First-principles data

Crystal; Space group; Functional; Average volume per atom [Å³ per atom]; expt.
Te; I4/mcm, #140; PBE; 39; Te (P3121): volume 33.99 Å³/atom (diffraction)